First-principles data

Calculations on a neutral V_Se center (next to 3 Ge and 3 Sn) in Ge5 Se2 Sn3 Te6 (Cm) (supercell of 48 atoms) with M06-SX yield a calculated largest energy gap near the Fermi level of 0.306 eV and a calculated HOMO-LUMO gap of 0.306 eV.
Calculations on Al3 As6 B2 In1 (P1) with HSE06 yield a calculated largest energy gap near the Fermi level of 0.615 eV and a calculated HOMO-LUMO gap of 0.615 eV.
With HISS, we obtain for a Ge_Si center in O6 Si2 Zr1 (C2/c) (site fraction 1/8) a calculated largest energy gap near the Fermi level of 7.822 eV and a calculated HOMO-LUMO gap of 7.822 eV.
Calculations on a neutral S_Se center (site 3 of 3) in In8 S2 Se3 Te3 (Pm) (supercell of 32 atoms) with HSE06+D3(BJ) yield a calculated largest energy gap near the Fermi level of 1.131 eV and a calculated HOMO-LUMO gap of 1.131 eV.
With CAM-B3LYP, we obtain for an O_F center in KAgF4 (potassium tetrafluoroargentate(III)) (I4/mcm) (12.5% O-doped) (remark: doubtful) a calculated largest energy gap near the Fermi level of 6.339 eV.
With DD-r2SCANH, we obtain for a Bi_Te center in chalcopyrite copper indium telluride (site fraction 1/16) a calculated largest energy gap near the Fermi level of 0.272 eV and a maximum local spin moment of 0.194 μB. When undoped CuInTe2 (I-42d) is measured, the band gap is 0.95 eV.
With HSE06, we obtain for a neutral Te_i center in Hg1 S3 Te3 Zn5 (P3m1) (supercell of 36 atoms) a calculated largest energy gap near the Fermi level of 1.151 eV and a calculated HOMO-LUMO gap of 1.151 eV.
Calculations on Cu2 S13 Se1 Sn2 Y6 (P3) with DD-r2SCANH+SOC yield a calculated largest energy gap near the Fermi level of 2.794 eV and a calculated HOMO-LUMO gap of 2.794 eV.